Compound & Space group & Functional & Average volume per atom [Å³ per atom] & experimental value \\
\hline
monoclinic cadmium iridium oxide (Cd$_3$IrO$_6$) & P2$_1$/c & DFT-r2SCAN & 12.4 & - \\
PtP2S6 & C2/m & rev-vdW-DF2 & 24.0 & - \\
orthorhombic molybdenum silver silicide (Mo$_3$Ag$_2$Si$_5$) & Cccm & DFT-r2SCAN & 16.6 & - \\
orthorhombic lanthanum aluminum silicide (LaAl$_4$Si$_3$) & Cmcm & DFT-PBEsol & 19.0 & - \\
tetragonal barium copper selenide (Ba$_2$CuSe$_3$) & P4/nmm & DFT-r2SCAN & 27.2 & - \\
orthorhombic tin ruthenium selenide (SnRu$_2$Se$_4$) & Pnma & r²SCAN+rVV10 & 21.1 & - \\
monoclinic TcClF$_3$ & P2$_1$/c & r²SCAN+rVV10 & 16.2 & - \\
trigonal iron tin arsenide (FeSnAs) & P-3m1 & r²SCAN+rVV10 & 19.6 & - \\
orthorhombic BaZn$_2$AsP & Pnma & DFT-r2SCAN & 22.1 & - \\
monoclinic calcium silver copper chloride (CaAgCuCl$_4$) & C2/m & DFT-r2SCAN & 23.9 & - \\
tetragonal CaSiN$_2$ & I-42d & DFT-r2SCAN & 12.0 & CaSiN2 (Pbca): volume 12.11 Å³/atom (150 K, diffraction) \\
Nb5Ru4B & P21/m & DFT-r2SCAN & 14.9 & - \\
orthorhombic lanthanum magnesium telluride (La$_2$Mg$_2$Te$_5$) & Pmc2$_1$ & r²SCAN+rVV10 & 33.9 & - \\
monoclinic potassium silver manganese telluride (K$_{42}$Ag$_{10}$MnTe$_{27}$) & C2 & DFT-r2SCAN & 42.9 & - \\
orthorhombic VSBr & Pmmn & r²SCAN+rVV10 & 22.3 & - \\
KLaSi & P21/m & DFT-r2SCAN & 42.4 & - \\
tetragonal ReBO$_4$ & I4$_1$/amd & DFT-HSE06 & 8.7 & - \\
tetragonal GeRu$_2$O$_6$ & P4$_2$/mnm & DFT-r2SCAN & 10.2 & - \\
Au2WSiTe5 & P-4m2 & r²SCAN+rVV10 & 25.4 & - \\
hexagonal FeSn(SeO$_3$)$_2$ & P6$_3$/mmc & r²SCAN+U+rVV10 & 16.8 & - \\
Y3MnO6 & P-1 & r²SCAN+U & 13.1 & - \\
Ga3ZrO6 & C2/m & DFT-r2SCAN & 13.4 & - \\
Sc2Mo3Mn4Ga3C6 & P-62m & DFT-r2SCAN & 12.0 & - \\
Mg3Sb2As4 & C2/m & r²SCAN+rVV10 & 24.0 & - \\
rhombohedral nickel indium oxide (NiInO$_3$) & R3 & r²SCAN+U & 10.8 & - \\
monoclinic magnesium silicide (MgSi$_3$) & P2$_1$/m & DFT-r2SCAN & 19.8 & - \\
monoclinic W$_2$CuSn intermetallic & Pm & DFT-r2SCAN & 19.2 & - \\
monoclinic scandium silver germanide (Sc$_2$Ag$_3$Ge$_3$) & Pm & DFT-r2SCAN & 18.8 & - \\
monoclinic SrP$_2$Se$_6$ & P2$_1$ & DFT-r2SCAN & 29.9 & - \\
monoclinic Ti$_4$B$_2$N & C2/m & DFT-PBEsol & 11.1 & - \\
Co3ZnGa3 & Pnma & DFT-r2SCAN & 12.4 & - \\
cubic zinc oxide (ZnO) & F-43m & DFT-r2SCAN & 11.8 & ZnO (P63mc): volume 11.90 Å³/atom (298 K, diffraction) \\